First-principles data

Crystal  Symmetry  System  Theory  Remark  Result  experimental value
MnNiS2O8  P-3m1  -  PBEsol+DMFT  -  largest lasting moment of a d shell in the paramagnet 4.902 μB; largest instantaneous moment of a d shell 4.912 μB  -
Mn4P3  C2/m  in the Mn4As3 lattice  PBEsol  -  mean distance to the nearest neighbour 2.340 Å; mean distance from the P site to its first shell of neighbours 2.440 Å  -
LaH2Br  R-3m  -  PET-OMAD-S+D3(BJ) (machine-learned potential)  -  formation energy -1.1 eV/atom  -
BaRuO3  P63mc  -1.5% biaxial strain in the (10-10) plane  PBEsol  -  volume 14 Å³/atom  unstrained BaRuO3 (R-3m): volume 13.78 Å³/atom (diffraction)
Co3Pt2PdNi2  Pmmm  -  PBEsol  -  volume 12 Å³/atom  -
UCo2Ni2Pb  Imm2  -  MACE-MPA-0 (machine-learned potential)  -  lowest optical phonon at the zone centre (negative if imaginary) 24.42 cm⁻¹  -
Ta3Nb4C2N5  R3m  at 8 GPa  r2SCAN  -  volume 11 Å³/atom  -
CrMn2Co  Fm-3m  -  MEAM (force field)  -  shear modulus (Hill average) 55.54 GPa; Young's modulus (Hill average) 149.9 GPa; elastic constant C11 199.7 GPa; elastic constant C12 149.5 GPa; elastic constant C44 93.72 GPa; Poisson's ratio (Hill average) 0.350  -
SrSc2FeO6  R-3  -  PET-OMat-S (machine-learned potential)  -  lowest optical phonon at the zone centre (negative if imaginary) 72.03 cm⁻¹  -
YNi  P63/mmc  -  r2SCAN  -  formation energy -0.3 eV/atom  -
Sc2S2Te  Immm  +3% biaxial strain in the (001) plane  r2SCAN  -  volume 26 Å³/atom  -
LaScO3  P2/c  -  HISS  doubtful  hole mass (harmonic mean over directions) 2.084 m_e  -
wurtzite-derived BeSiN2  -  (001) biaxial strain, ε = +0.75%  HSE06  -  theoretical band gap 6.5 eV  -
Zr3Bi2Sn  Cmcm  -  PBEsol  -  density of states within about 0.4 eV of the Fermi level 0.842 states/eV per atom; shear modulus (Hill average) 42.87 GPa; Young's modulus (Hill average) 111.6 GPa; Poisson's ratio (Hill average) 0.301; longitudinal speed of sound in a polycrystal 4.028 km/s; transverse speed of sound in a polycrystal 2.147 km/s  -
Fe7V6  R-3m  -  PBEsol  doubtful  volume 11 Å³/atom  -
InAlP2  P-4m2  at 2 GPa  GLLB-SC  -  hole mass (harmonic mean over directions) 0.305 m_e  -
Ba2CdSe2F2  P-4m2  +3.6% shear strain between [100] and [001]  Hartree-Fock  -  median energy of the optical transitions 13.72 eV  -
Ga2GeTe  Aem2  -  HSE06  -  theoretical band gap 0.7 eV  -
Y2Ni3InGe4  P-4m2  -  PBEsol  -  lowest optical phonon at the zone centre (negative if imaginary) 57.70 cm⁻¹  -
C4F6  R-3m  +2% biaxial strain in the (0001) plane  HISS  -  theoretical band gap 8.5 eV  -
RhIn2  Fm-3m  -  HSE06  -  elastic constant C44 31.56 GPa; Poisson's ratio (Hill average) 0.362; longitudinal speed of sound in a polycrystal 4.110 km/s; transverse speed of sound in a polycrystal 1.909 km/s; elastic Debye temperature 232.0 K  -
Cu3NbO4  I-42m  -  mBJ  -  electron effective mass 0.57 m_e  -
Fe5Si7  I4mm  (001) biaxial strain, ε = -3%  PBEsol  -  volume 12 Å³/atom  -
PbH3Cl  Cmc21  at 1 GPa  rev-vdW-DF2  doubtful  hole mass (harmonic mean over directions) 1.213 m_e  -
CoNi4Cu3  P2/m  +2% biaxial strain in the (001) plane  EAM (force field)  -  volume 12 Å³/atom  -
ZrScP4  P6/mmm  -  r2SCAN  -  density of states within about 0.2 eV of the Fermi level 0.489 states/eV per atom  -
rocksalt ZnS  Fm-3m  (001) biaxial strain, ε = -0.8%  HSE06  -  theoretical smallest direct gap 3.381 eV  unstrained ZnS (cubic, F-43m): band gap 3.68 eV (298 K)
ordered La2Ru2Al0.5Ga0.5  C2  -  PBEsol  -  density of states within about 0.2 eV of the Fermi level 0.595 states/eV per atom  -
Rb2Si2Se5  C2/c  -3.6% biaxial strain in (001), no Poisson relaxation  PBEsol  -  energy relative to the unstrained cell 7.346 meV/atom; mean in-plane stress, positive in tension -1.139 GPa  -
tetragonal CrB  -  -  r2SCAN  -  lattice constant a 2.903 Å; lattice constant c 15.60 Å; density 6.346 g/cm³; mean distance to the nearest neighbour 1.959 Å; shortest distance from Cr to its first shell of neighbours 2.146 Å; longest distance from Cr to its first shell of neighbours 2.258 Å  a = 2.94, c = 15.72 Å (MoB type (low-temperature modification)), density 6.14 g/cm³ (tetragonal, theoretical density)
ordered PtS0.2Se0.8Te  P3m1  -  HSE12  -  theoretical band gap 0.0 eV  -
TaPd5Zn4  P4/mmm  -  LDA  -  density of states within about 0.2 eV of the Fermi level 0.334 states/eV per atom  -